Computed values

At the r²SCAN+D3(BJ) level, Cs2Sr2PAs [P4mm] shows a cell volume per atom of 39.3 A^3/atom. At the DFT (LDA) level, Ca3Al2Te6 [R3, No. 146] shows a cell volume per atom of 35.1 A^3/atom. At the DFT-r2SCAN level, KTlPdCl3Br [Pm, No. 6] shows a cell volume per atom of 31.1 A^3/atom. When CdIn2S4 (Fd-3m) is measured, the volume is 22.48 Å³/atom (diffraction). According to DFT-PBEsol, CdIn2S4 [I-42m] has a cell volume per atom of 25.0 A^3/atom. According to BLYP, Ba2SSe [R3m, No. 160] has a cell volume per atom of 36.9 A^3/atom. As measured, TiSe2 (P-3m1) has a volume of 21.80 Å³/atom (diffraction). At the DFT (LDA) level, 1T-titanium(IV) selenide [P-3m1, No. 164] shows a cell volume per atom of 19.9 A^3/atom. According to PET-OMat-S (machine-learned potential), BaSrZnAg [F-43m] has a cell volume per atom of 32.5 A^3/atom. According to DFT-HSE06, HfRhPdSn [F-43m, No. 216] has a cell volume per atom of 17.2 A^3/atom.